DFT results

Formula  Space group  System  Method  Remark  Result  lab value
GeSb2Se4  -  2D form  HSE  doubtful  electron affinity 4.77 eV  -
rhombohedral Bi2Te2S  R3m  -  LDA  doubtful: it includes the strain energy of another functional's geometry  energy of formation -0.26 eV/atom  -
orthorhombic silicon carbide (SiC)  Pmma  P = 4 GPa  r²SCAN+D4  -  density of states within about 0.2 eV of the Fermi level 0.176 states/eV per atom; mean Fermi velocity 8.991 10⁵ m/s  -
trigonal Hf3S4Se2  P-3m1  -  HSE06@PBE  -  computed band gap 0.88 eV  -
tetragonal ordered PbHf0.5Ti0.5O3  P4mm  (001) in-plane biaxial strain of +2%, no out-of-plane cell relaxation  GGA-PBE  doubtful  mean electron mass 1.14 m_e  -
fluorite-type cobalt disilicide  -  P = 12 GPa  GGA-PBEsol  -  density of states within about 0.2 eV of the Fermi level 0.317 states/eV per atom; mean Fermi velocity 7.895 10⁵ m/s; Drude plasma energy (mean over directions) 6.699 eV; resistivity times mean free path, ρλ (mean over directions) 8.919 10⁻¹⁶ Ω m²  CoSi2 (Fm-3m) at ambient pressure: plasma energy = 5.8 eV (optical)
hexagonal Ti3V2Ge3  P6_3/mcm  +1.6% strain applied along the [0001] axis  r²SCAN  -  lattice constant a 7.418 Å; lattice constant c 5.113 Å; density 6.317 g/cm³; mean distance to the nearest neighbour 2.558 Å; shortest distance from V to its first shell of neighbours 2.556 Å; longest distance from V to its first shell of neighbours 2.616 Å  -
rhombohedral ordered GaP0.375As0.625  R3m  same cell size and shape as In8P3As5  GGA-PBEsol  -  mean distance to the nearest neighbour 2.575 Å; mean distance from the Ga site to its 4 nearest neighbours 2.603 Å  -
trigonal MgZn5STe5  P3m1  -  r²SCAN  -  hole mass (harmonic mean over directions) 0.327 m_e; shear modulus (Hill average) 21.56 GPa; Young's modulus (Hill average) 56.47 GPa; elastic constant C11 78.91 GPa; elastic constant C12 36.51 GPa  -
monoclinic ordered Al0.5In0.5N  C2/m  -  PET-OMAD-S (machine-learned potential)  -  energy of formation -0.42 eV/atom  -
Ga4NAs3  R3m  -  CHGNet 0.3.0 (machine-learned potential)  -  volume 20.5 Å³/atom  -
SnReSTe3  P3m1  at 2 GPa  r²SCAN+D3(BJ)  -  volume 24.8 Å³/atom  -
Hf2TiS3Se3  -  2D form  GGA-PBE  without LO-TO splitting  top optical phonon 317 cm-1  -
hexagonal SnReS4  P-6m2  -1.5% strain applied along the [1-100] axis  PBE+D3(BJ)  -  volume 19.5 Å³/atom  -
trigonal Sn2ZnSeTe2  P3m1  -  HSE  -  computed smallest direct gap 1.099 eV  -
monoclinic Ga5AlN6  Cm  -3.6% strain applied along the [010] axis  GGA-PBE  -  volume 11.3 Å³/atom  -
tetragonal KLaHf2O6  I-42m  -1.5% strain applied along the [001] axis  HSE06@PBE  -  computed smallest direct gap 5.939 eV  -
ScCuCo2S4  P4/mmm  -  GGA-PBE  -  density of states within about 0.2 eV of the Fermi level 0.729 states/eV per atom; spin polarisation near the Fermi level 0.80 %  -
trigonal ordered CdS0.5Te0.5  P3m1  (0001) biaxial strain, ε = +1%  Stillinger-Weber (force field)  -  energy relative to the unstrained cell 1.692 meV/atom; mean in-plane stress, positive in tension 0.932 GPa  -
trigonal CoZnTe2  P-3m1  +0.75% strain applied along the [11-20] axis  rSCAN  -  density of states within about 0.2 eV of the Fermi level 0.717 states/eV per atom; mean Fermi velocity 4.193 10⁵ m/s  -
GaAlAs2  Pmc21  -  GFN1-xTB (tight binding)  -  energy relative to the Pmn21 order -3.898 meV/atom  -
trigonal SrMn2As2  P-3m1  (0001) biaxial strain, ε = +2%  GGA-PBEsol  not the ground state  lattice constant a 4.041 Å; lattice constant c 7.168 Å; density 5.689 g/cm³; mean distance to the nearest neighbour 2.518 Å; shortest distance from Mn to its first shell of neighbours 2.375 Å; longest distance from Mn to its first shell of neighbours 2.447 Å  SrMn2As2 (trigonal, corrugated honeycomb Mn layers, P-3m1): a = 4.29, c = 7.24 Å (single crystal, 5 K, single-crystal neutron diffraction)
WTi2SnS8  C2/m  +1% uniaxial strain along [001]  PET-MAD-S 1.6 (machine-learned potential)  -  energy relative to the unstrained cell 0.467 meV/atom; uniaxial stress, positive in tension 0.155 GPa  -
hexagonal Pt6Ge2Si  P-62m  +2% strain applied along the [1-100] axis  WC  -  computed band gap 0.00 eV  -